DFT (r2SCAN) run on half-Heusler NiTbSb (F-43m, #216) (remark: 4f moments left out) finished: magnetic moment per atom = 0.00 μB per atom
DFT (r2SCAN) run on ordered SrMg0.5Cd0.5 (Fm-3m, #225) finished: average volume per atom = 34.8 A^3/atom
DFT (r2SCAN) run on Ti2CrO5 (C2/c, #15) finished: ρ_calc = 4.56 g/cm3, E_compound − E_competing phases = 9 meV per atom, atomization energy per atom = 6.38 eV atom⁻¹, DOS at EF = 0.25 per eV per atom
DFT (r2SCAN) run on GaMnLu (Amm2, #38) finished: formation energy per atom = -0.49 eV atom⁻¹
r2SCAN+D4 run on LiH2PO4 (C222, #21) finished: average volume per atom = 9.4 A^3/atom [experimental value: LiH2PO4 (Pna21): volume = 10.29 Å³/atom (diffraction)]
r2SCAN+U, with Yb³⁺ and U = 5 eV run on RuYbCa2O6 (P2_1/c, #14), U: 5, valence: 3 finished: energy position of the topmost occupied 4f state from r²SCAN+U = -3.2 eV, r2SCAN+U energy of the lowest unoccupied 4f state = 2.7 eV
DD-r2SCANH run on MgKPO4 (I-4, #82) finished: calculated VBM–CBM gap = 9.44 eV
DD-r2SCANH with spin-orbit coupling run on SrSiO3 (P2_12_12_1, #19) finished: calculated VBM–CBM gap = 8.59 eV